r2SCAN gives AuFe4Zr (space group F-43m) (-0.5% (001) biaxial strain) a cell volume per atom of 14 Å³/atom.
SCAN gives MoW3S2Se6 (space group P3m1) (+1.5% equibiaxial strain in (0001), other strain components zero) a calculated minimum direct band gap of 0.549 eV.
PBEsol predicts that HfPtO4 (space group I41md) (remark: doubtful) has a static dielectric constant ε_0 of 19.
As measured, VS (B8, P63/mmc) has a formation enthalpy of -188 kJ/mol (298 K). r2SCAN gives VS (space group P-6m2) a formation enthalpy of -1.0 eV atom⁻¹.
LDA predicts that Sc2Y2Se3S (space group Pm) (-2% (001) biaxial strain) has a density of states within about 0.2 eV of the Fermi energy of 0.291 states/eV per atom, an energy difference ΔE with respect to the unstrained lattice of 8.041 meV atom⁻¹ and an average in-plane stress (tensile positive) of -3.198 GPa.
HSE06 gives ordered Ga0.2Al0.8N (space group I4/m) (under 8 GPa pressure) a calculated minimum direct band gap of 5.529 eV.
Experimentally, CuCaO2 (infinite-layer, P4/mmm) has a highest zone-centre phonon of 573 cm⁻¹ (film, 300 K, infrared reflectivity). r2SCAN gives CuCaO2 (space group P4/mmm) (+1.5% axial strain in the [110] direction) (remark: without LO-TO splitting) a highest optical phonon frequency at Γ of 585 cm^-1.
PBEsol0 gives B20 CoSi a calculated bandgap energy of 0.4 eV.
rMS-RPBEl predicts that HgNa2Te (space group Fm-3m) has a cell volume per atom of 29 Å³/atom.
r2SCAN gives KRbF4 (space group Cmmm) (remark: doubtful: the cell and its end members may not have kept one structure) a mixing enthalpy with respect to I4/mmm RbF2 and I4/mmm KF2 of 8.246 meV atom⁻¹.
r2SCAN gives Rb2AuBr (space group R-3m) (remark: without LO-TO splitting) a highest optical phonon frequency at Γ of 90 cm^-1.
BEEF-vdW predicts that ZnInTlSiTe4 (space group I222) (+1.5% axial strain in the [100] direction) has a calculated bandgap energy of 0.5 eV.